[PET-OMat-S (machine-learned potential)] Mg₂STe (No. 186): lowest zone-center optical phonon frequency (negative if imaginary) = 24.64 1/cm
[PET-OMat-S (machine-learned potential)] ScInN₂ (No. 65): aggregate shear-wave velocity V_S = 4.141 km/s, θ_D from the mean sound velocity = 592.6 K
[PBE+SOC] KBiTi2O6 (Fm-3m): calculated min. direct gap = 1.093 eV; vs experiment: K0.5Bi0.5TiO3 (alloy, P4mm): optical gap 3.01 eV (ceramic, direct, UV-visible)
[PET-OMat-S (machine-learned potential)] TaRuCoAl (No. 99): formation energy per atom = -0.5 eV atom⁻¹
[r2SCAN+D3(BJ)] In5P2As3 (Imm2) (remark: doubtful: it includes the strain energy of another functional's geometry): formation energy per atom = -0.4 eV atom⁻¹
[DFT-PBE] K₂TaBiO₆ (No. 123): mean atomic volume = 14 Å3/atom
[DFT-r2SCAN] YAlIn₂N₄ (No. 25): mean atomic volume = 12 Å3/atom
[DFT (LDA)] Co2Pd2SiGe (P3m1), -2.25% uniaxial strain along [0001]: mean density of states in a window of roughly ±0.2 eV centred on E_F = 0.671 states/eV per atom
[HSE06@PBE] Mo₂S₃Se (No. 156): calculated band-gap energy = 1.2 eV; vs experiment: Mo2S3Se (alloy, P63/mmc): optical gap 1.79 eV (1 layer, photoluminescence)
[DFT-r2SCAN] Na₄CuO₃ (No. 9): mean atomic volume = 14 Å3/atom
[DFT-PBE] In2GaAlSb4 (R3m), -1.5% uniaxial strain along [11-20]: c lattice constant = 44.70 angstrom, crystal density = 5.114 g/cm^3, average nearest-neighbor distance = 2.734 angstrom, shortest Sb–X distance (X in the first shell) = 2.691 angstrom, longest Sb bond length in the first coordination shell = 2.869 angstrom
[AM05] GeSiO₄ (No. 4): electron effective mass m* = 0.63 m₀
[DFT-PBEsol] SnSi₇C₄Ge₄ (No. 156), -0.8% isotropic strain within the (0001) plane: mean density of states in a window of roughly ±0.4 eV centred on E_F = 0.164 states/eV per atom, strain energy per atom = 1.208 meV/atom, direction-averaged in-plane stress σ_ip (positive for tension) = -1.338 GPa
[r2SCAN+rVV10] CoTiF₆ (No. 225), constrained to the CoZrF₆ lattice: near-E_F spin polarization = -100 %, largest atomic spin magnetic moment = 2.696 μ_B
[HSE06@PBE] SnO₂ (tin dioxide) (No. 29), constrained to the ZrO₂ lattice: calculated min. direct gap = 3.101 eV; vs experiment: unstrained SnO2 (rutile, P42/mnm): band gap 3.5 eV
[DFT-PBEsol] Cd₃Zn (No. 221): calculated band-gap energy = 0.0 eV